At the HSE level, a (11-20)-oriented surface of O3-sodium cobalt oxide in R-3m (slab thickness = 5.8 Å) shows a net magnetization of 0.50 μB/atom.
At the GGA-PBEsol level, a film, in (11-20) orientation, of TiTaSi₂ (film thickness ~7 Å, {110}-oriented with respect to the parent cubic axes, Ge in place of the outermost Si) shows a net magnetization of 0.05 μB/atom.
According to HSE, a film, in (100) orientation, of IrFeB (~8 Å thick, indexed on the ordered crystal's axes) has a net magnetization of 1.00 μB/atom.
At the HSE level, a (1 0 0)-oriented surface of Ni₅Pt₂ in C2/m (slab thickness = 7.9 Å) shows a net magnetization of 0.82 μB/atom.
According to r²SCAN, Sn₂CuZnO₆ in R3 has a net magnetization of 0.10 μB/atom.
According to HSE03, the (100) surface of RuCo2CuAl4 in I4/mmm (9.8 Å film) has a net magnetization of 0.27 μB/atom.
At the r²SCAN level, RhNi₅Cr₂ in I4/mmm (remark: doubtful: the run may have ended in a false, metastable or unconverged electronic or spin state) shows a net magnetization of 0.80 μB/atom.
According to AM05, a (1 0 0)-oriented surface of VTiW₂O₈ in Imm2 (slab thickness = 10.1 Å) has a net magnetization of 0.05 μB/atom.
According to vdW-DF-cx, a (11-20)-oriented surface of CuNiF₆ in R-3 (slab thickness = 12.2 Å) (remark: doubtful) has a net magnetization of 0.13 μB/atom.
At the HSE level, NiZn₃Mg₄O₈ in P3m1 shows a net magnetization of 0.12 μB/atom.
At the GGA-PBEsol level, PtRhFeMg in F-43m shows a net magnetization of 1.04 μB/atom.
At the mBEEF level, MnB4 in Pnnm shows a net magnetization of 0.13 μB/atom.
According to HISS, SnFeMn₂ in F-43m has a net magnetization of 2.69 μB/atom. Measurements on SnFeMn2 (alloy, P63/mmc) find a saturation moment per atom of 1.045 μB (5 K, neutron powder diffraction).
According to MS0, ZnAgCr₄Se₈ in F-43m has a net magnetization of 0.81 μB/atom.
At the r²SCAN level, a (1 1 0)-oriented surface of Co₃Rh in P4/mmm (slab thickness = 7.2 Å) shows a net magnetization of 1.69 μB/atom.
At the HSE level, a (10-10) film of Sc6MnAs2 (about 12 Å thick (on the ordered crystal's own axes), with Ti for the outermost Sc) shows a net magnetization of 0.01 μB/atom.
At the GGA-PBEsol level, a (10-10)-oriented surface of Mn₂Hf in P6₃/mmc (slab thickness = 12.6 Å) (remark: doubtful) shows a net magnetization of 0.37 μB/atom.
At the HSE12 level, ferrous selenate in Pmn2₁ (remark: not the ground state) shows a net magnetization of 0.67 μB/atom.
At the HSE level, a (1 1 0)-oriented surface of Ni₈Pt in I4/mmm (slab thickness = 10.6 Å) (remark: doubtful: the cells may be in different spin or electronic states, so their differences needn't come from the stated change) shows a net magnetization of 0.84 μB/atom.
According to r²SCAN, the (11-20) surface of CoNiCu2 in P-6m2 (3.7 Å film) has a net magnetization of 0.69 μB/atom.
According to r²SCAN, a (1 0 0)-oriented surface of Pt₈Co in I4/mmm (slab thickness = 12.4 Å) has a net magnetization of 0.51 μB/atom.
According to r²SCAN, CeScSb in I4/mmm has a net magnetization of 0.93 μB/atom.
According to HSE, the (110) surface of CoNiCuAl3 in P4mm (8.1 Å film) has a net magnetization of 0.21 μB/atom.
According to r2SCAN+rVV10, BiMnS₂Br in C2/m (remark: not the ground state) has a net magnetization of 1.00 μB/atom.
At the PBEsol+D3(BJ) level, a (1 0 0)-oriented surface of CeTeCl in P4/nmm (slab thickness = 6.6 Å) shows a net magnetization of 0.33 μB/atom.
According to r²SCAN, a (11-20)-oriented surface of CoFe₃Mn₃ in R3m (slab thickness = 3.6 Å) (remark: not the ground state) has a net magnetization of 3.28 μB/atom.
At the DFT-LDA level, a film, in (0001) orientation, of PdCo₃ (thickness ~8 Å, Ni replacing the outermost Pd atoms) shows a net magnetization of 1.39 μB/atom.
According to PBEsol+U, a (0 0 1)-oriented surface of TaTiO₄ in P2/c (slab thickness = 5.0 Å) has a net magnetization of 0.17 μB/atom.
According to PBEsol+SOC, a (1 0 0)-oriented surface of Mn₂La₃N₅ in Immm (slab thickness = 3.6 Å) (remark: not the ground state) has a net magnetization of 0.79 μB/atom.
According to r2SCAN+rVV10, Mn₂TaS₆ in C2/m (remark: doubtful: the k-mesh, or the interpolation on it, may be too coarse) has a net magnetization of 0.65 μB/atom.
According to GGA-PBEsol, a (11-20)-oriented surface of NiCo₃Fe₃ in R3m (slab thickness = 3.7 Å) has a net magnetization of 2.06 μB/atom.
According to GGA-PBEsol, the (11-20) surface of NiCo2Ge2 in P-6m2 (5.8 Å film) (remark: not the ground state) has a net magnetization of 0.36 μB/atom.